According to MEAM (force field), NiMn3 (I4/mmm) has a C44 of 62.18 GPa, a Poisson's ratio ν_H in the Hill approximation of 0.353, a longitudinal wave speed c_L in a polycrystal of 5.228 km/s, a polycrystalline shear wave velocity of 2.494 km/s and a Debye characteristic temperature from elastic data of 363.6 K.
According to r²SCAN, Y4HfPt5 (P4/mmm) has a ΔE_f of -1.26 eV/atom.
At the PET-OMat-S (machine-learned potential) level, Zn2BaSi (Pmmn) shows a Debye characteristic temperature from elastic data of 267.1 K.
At the r²SCAN level, Ti2Ba3O7 (Imm2) (-3% biaxial strain in the (010) plane) shows a longest Ba–neighbour distance in the first coordination sphere of 2.841 angstrom and a lattice strain perpendicular to the (010) planes of 2.331 %.
At the rev-vdW-DF2 level, In2Bi2Sb2Se9 (C2/m) shows an atomic volume of 27.5 Å3/atom.
At the MS1 level, GaIr2Ti (I4/mmm) (-3% uniaxial strain along [001]) shows a calculated energy gap of 0.00 eV.
According to rVV10, Mo2Pt2Se5Te3 (P3m1) has an arithmetic mean of the Voigt and Reuss shear moduli of 22.99 GPa, a VRH Young's modulus of 58.76 GPa, a C11 of 115.5 GPa, a C12 of 33.60 GPa, a C13 of 30.94 GPa and a C33 of 38.08 GPa.
According to GFN1-xTB (tight binding), WSe2 (R-3m) has an atomic volume of 18.0 Å3/atom. In experiments on WSe2 (P63/mmc), the volume is 20.26 Å³/atom (diffraction).
According to HSEsol, ZnPtPdTe6 (P312) has a calculated energy gap of 0.00 eV.
According to GGA-PBEsol, IrCoTa2Si2 (P-4m2) has a softest optical mode frequency at q = 0 (negative if unstable) of 82.93 cm⁻¹.
According to r²SCAN, Au3Hf5 (P4/mmm) has a density ρ of 15.47 g/cm^3, a ⟨d_NN⟩ of 2.935 angstrom, an a-axis lattice constant of 3.232 angstrom, a lattice constant c of 15.25 angstrom and an average nearest-neighbor distance at the 8-coordinate Au site of 2.948 angstrom.
According to DFT-LDA, LaPtAuPb2 (P4/nmm) has a density of states within about 0.2 eV of the Fermi energy of 0.438 states/eV per atom.